Computed values

Ge3C (P-4m2) was studied in DFT (PBEsol), where its formation energy per atom equals 0.52 eV/atom.

Within PET-OMAD-S (machine-learned potential), NiB (Cmcm) (-2.4% biaxial strain in the (100) plane, other dimensions held) is found to have a strain-induced change in total energy of 19.06 meV/atom and a mean in-plane stress σ∥ (positive = tensile) of -16.99 GPa.

Within DFT (PBEsol), rock-salt KCl (Fm-3m) is found to have an elastic tensor component C44 of 6.36 GPa, a Poisson's ratio (Hill) of 0.273, an aggregate compressional wave velocity VP of 3.964 km/s, a S-wave velocity of the polycrystalline material of 2.217 km/s and a Debye temperature derived from elastic moduli of 235.2 K. Experimentally, it has a C44 of 6.3 GPa (300 K), a Poisson's ratio of 0.273 (rock salt, single crystal, 298 K, Hill average of single-crystal elastic constants, ultrasonic pulse), a longitudinal speed of sound of 3.92 km/s (300 K, isotropic average from single-crystal constants), a transverse speed of sound of 2.175 km/s (295 K, Voigt-Reuss-Hill average of measured elastic constants) and a Debye temperature of 230 K (approximate).

6H-SiC (P63mc) was studied in DFT (PBEsol), where its volume equals 10.4 A^3/atom. Experimentally, SiC (P63mc) has a volume of 10.36 Å³/atom (6-layer polytype, diffraction).